Computed values

Co2SnGe2 in P-3m1, #164; MS-B86bl; calculated band gap 0.00 eV
AlSbSiS in P3m1, #156; RPA@r2SCAN; formation energy -0.49 eV/atom
rutile GeO2 in P42/mnm, +1% uniaxial strain along [001]; PET-OMat-S (machine-learned potential); volume 9.8 Å³/atom; vs expt.: unstrained GeO2 (P42/mnm): volume = 9.26 Å³/atom (diffraction)
Sr2MgAu in Amm2, #38; DFT (r2SCAN); electron-phonon coupling constant λ 0.320; electrons' mean free path at 300 K 7.652 nm
Ti2PtS4Se2 in C2/m; rVV10 (remark: doubtful: the gap is so narrow that the bands may be crossed or inverted); calculated smallest direct gap 0.161 eV
MgO (magnesia), -0.8% axial strain in the [110] direction; DFT (r2SCAN) (remark: without LO-TO splitting); highest zone-center phonon frequency 411 cm-1; vs expt.: unstrained MgO (rocksalt, Fm-3m): highest zone-centre phonon = 396 cm⁻¹ (single crystal, 300 K, infrared spectroscopic ellipsometry)
LuAu2GaS4 in I-4, #82; r2SCAN+D4 (remark: doubtful); mean electronic relative permittivity 7.411; long-wavelength refractive index (mean over directions) 2.722
La6N4SO in C2/m, #12; hybrid DFT (HSE06); formation energy -1.80 eV/atom